{"formula": "low quartz (silica)", "xc": "GGA-PBEsol", "volume [Å³ per atom]": 12.9, "experimental value": "volume = 12.62 Å³/atom (diffraction)"}
{"formula": "NbSiC2", "sg": "R3m", "case": "(11-20) surface plane, 6.4-Å-thick slab", "xc": "r²SCAN", "average nearest-neighbor distance [angstrom]": 1.886, "slab thickness between the outermost nuclei [angstrom]": 4.847, "shortest nearest-neighbor distance [angstrom]": 1.794}
{"formula": "rutile ZnF2", "sg": "P42/mnm", "case": "Au substituting for Zn, 1 in 8", "xc": "r²SCAN", "ΔE_sub [eV]": 5.57}
{"formula": "Hg2TeSe", "sg": "P-4m2", "xc": "HSE", "remark": "doubtful: it includes the strain energy of another functional's geometry", "mixing enthalpy with respect to F-43m HgTe and F-43m HgSe [meV/atom]": 9.933}
{"formula": "AgW4", "sg": "Fmmm", "xc": "EAM (force field)", "min. optical phonon freq. at Γ (imag. as negative) [cm-1]": 52.67}
{"formula": "MoPt2-type Ni2V", "case": "(010) surface plane, 3.5-Å-thick slab", "xc": "DFT-LDA", "average DOS within approximately ±0.2 eV of the Fermi level [states/eV per atom]": 2.105}
{"formula": "Sn2Ag3Li3", "sg": "Pmm2", "case": "neutral missing Sn atom (site 1 of 2), 32-atom supercell, -1% in-plane biaxial strain, (001)-oriented in the ordered crystal's frame, pure-element reservoirs", "xc": "optB88-vdW", "remark": "doubtful: it includes the strain energy of another functional's geometry", "formation energy [eV]": 1.10}
{"formula": "SnHfO4", "sg": "Cmmm", "case": "(010) surface plane, 13.7-Å-thick slab", "xc": "HSE06@PBE", "ionization potential (IP) [eV]": 8.72}
{"formula": "Cd2I3Cl", "sg": "R-3m", "case": "two-dimensional (2D) nanosheet, 3L", "xc": "SevenNet-l3i5+D3(BJ) (machine-learned potential)", "cleaving energy [J m-2]": 0.20}
{"formula": "AlGaYN3", "sg": "Cc", "xc": "GGA-PBEsol", "cell length a [angstrom]": 10.18, "b [angstrom]": 5.808, "lattice constant c [angstrom]": 5.163, "lattice angle β of the conventional cell [degrees]": 90.03}
{"formula": "zinc telluride", "sg": "P6_3mc", "case": "(10-10) surface plane, 5.0-Å-thick slab", "xc": "PBE+D4", "electron affinity χ [eV]": 3.91, "experimental value": "ZnTe (cubic, F-43m): electron affinity = 3.53 eV (298 K)"}
{"formula": "Nb2AsP", "sg": "Pc", "xc": "GGA-PBE", "shortest nearest-neighbor distance [angstrom]": 2.558}